Simulation summary

| formula | space group | case | theory | remark | result | experiment |
|---|---|---|---|---|---|---|
| Mn₄Co₄Rh₄SnSb₃ | Cmmm | neutral vacancy on the Co sublattice (V_Co) | r2SCAN | - | ΔM_tot per vacancy -2.88 Bohr magnetons | - |
| SnTeO₄F₂ (001) surface | P-42₁m | - | r²SCAN+rVV10 | - | semilocal ionization energy 9.44 eV; EA (semi-local DFT) 7.22 eV | - |
| Y₃Cu₄Si₄ (011) surface | Immm | - | r2SCAN | - | surface energy 1.56 J m-2 | - |
| sulvanite-type Cu3TaS4 | P-43m | - | HSE06 | - | theoretical direct gap Eg^dir 3.44 eV; theoretical Eg (with SOC) 2.89 eV | band gap 2.75 eV (powder, optical measurement) |
| BaSr2Nb6F20 | C2/c | neutral Nb vacancy, Nb-rich | r2SCAN | - | E_form 1.76 eV | - |
| Hf4Hg3TlN2 | P-3m1 | - | r2SCAN | - | ρ 14.42 g/cm³; E_coh 4.66 eV/atom; N(EF) 0.30 per eV per atom | - |
| TiGe₂O₆ | P4₂/mnm | - | HSE06 | - | theoretical band gap 3.28 eV | - |
| NaPb₁₄GdTe₂₄ (-111) surface | P1 | - | r2SCAN | perhaps lowered by a distortion | surface energy 0.20 J m-2 | - |
| r-boron nitride | R3m | - | r²SCAN+rVV10 | - | G 102 GPa; elastic modulus 248 GPa | BN (cubic (c-BN), F-43m): shear modulus 405 GPa; BN (phase not stated): Young's modulus 33.8 GPa (ceramic, 298 K, perpendicular to grain) |
| LiBiO₃ (lithium bismuthate) | R-3 | - | r²SCAN+rVV10 | - | formation energy from the elements -1.35 eV/atom | - |
| BaGeAs₂O₆ (110) surface | Pa-3 | - | r2SCAN | - | VBM depth below vacuum 5.32 eV | - |
| Nowotny–Juza LiMgAs | - | H interstitial (Hᵢ) | the study of a defect (r²SCAN, against HSE06's band edges) | - | defect formation energy at mid-gap under the most favorable growth conditions 1.92 eV | - |